Simulation summary

- Al4Ni (#12): r2SCAN meta-GGA volume per atom 15.2 Å³ per atom
- BaGaF5 (C2/c): SevenNet-l3i5 (machine-learned potential) volume per atom 17.8 Å³ per atom [lab value: BaGaF5 (P212121): volume = 14.02 Å³/atom (diffraction)]
- Bi2AsS (#166): r2SCAN meta-GGA volume per atom 26.2 Å³ per atom
- PdNiCu2 (#166): EAM (force field) volume per atom 12.6 Å³ per atom
- YPdAs2 (P4/nmm): r²SCAN+D3(BJ) volume per atom 19.2 Å³ per atom
- Ta8HfVB12 (#12): SevenNet-0 (machine-learned potential) volume per atom 10.8 Å³ per atom
- Si8C2SnGe5 (Fmm2): r2SCAN meta-GGA volume per atom 18.7 Å³ per atom
- WAu5Zn2 (Fmmm): DFT (PBEsol) volume per atom 16.1 Å³ per atom
- Ba2Mg2P2O (#139): r2SCAN meta-GGA volume per atom 22.4 Å³ per atom
- TbPt2In (P63/mmc): DFT (PBEsol) volume per atom 19.7 Å³ per atom
- Nb2WRh3Al6 (#65): DFT (PBEsol) volume per atom 14.5 Å³ per atom
- InSbS3 (#8): rVV10 volume per atom 24.4 Å³ per atom
- ZnGa2SeTe3 (#1): PET-OMat-S (machine-learned potential) volume per atom 30.1 Å³ per atom
- V5W4Cr (#123): PET-OMat-S (machine-learned potential) volume per atom 14.2 Å³ per atom
- Ta3Nb8 (#12): r2SCAN meta-GGA volume per atom 18.0 Å³ per atom
- Ba8Zn3HgO12 (P1): r2SCAN meta-GGA volume per atom 17.9 Å³ per atom
- Mg3Y2Co2 (Cmmm): DFT (PBEsol) volume per atom 21.0 Å³ per atom
- Y3Ge2Si2 (#2): PET-OMAD-S (machine-learned potential) volume per atom 20.6 Å³ per atom
- Pb2CdS3 (#63): r2SCAN meta-GGA volume per atom 24.7 Å³ per atom
- CaScSb (#139): DFT (PBEsol) volume per atom 26.7 Å³ per atom
- RuIr2Co2 (P-3m1): DFT (PBEsol) volume per atom 12.7 Å³ per atom
- SrPdTe (#43): r2SCAN meta-GGA volume per atom 27.3 Å³ per atom
- Cr4N (#43): DFT (PBEsol) volume per atom 10.2 Å³ per atom
- ordered SrPbSTe0.5Se0.5 (#6): r2SCAN meta-GGA volume per atom 30.3 Å³ per atom
- HfWSi2C4 (#156): DFT (PBEsol) volume per atom 12.2 Å³ per atom
- SnTaO3 (C2): DFT (PBEsol) volume per atom 16.7 Å³ per atom [lab value: SnTaO3 (Pm-3m): volume = 11.68 Å³/atom (diffraction)]
- MnFe2Al3 (#10): DFT (PBEsol) volume per atom 11.9 Å³ per atom
- Ta5Ru7 (#164): r2SCAN meta-GGA volume per atom 15.7 Å³ per atom
- ScInS2 (#166): DFT (PBEsol) volume per atom 21.6 Å³ per atom
- BaNiSi2 (P21/m): HSEsol volume per atom 19.6 Å³ per atom
- YAuAgIn (Imm2): SevenNet-l3i5 (machine-learned potential) volume per atom 21.4 Å³ per atom
- WN (#63): PET-OMat-S (machine-learned potential) volume per atom 10.3 Å³ per atom [lab value: WN (P-6m2): volume = 10.23 Å³/atom (diffraction)]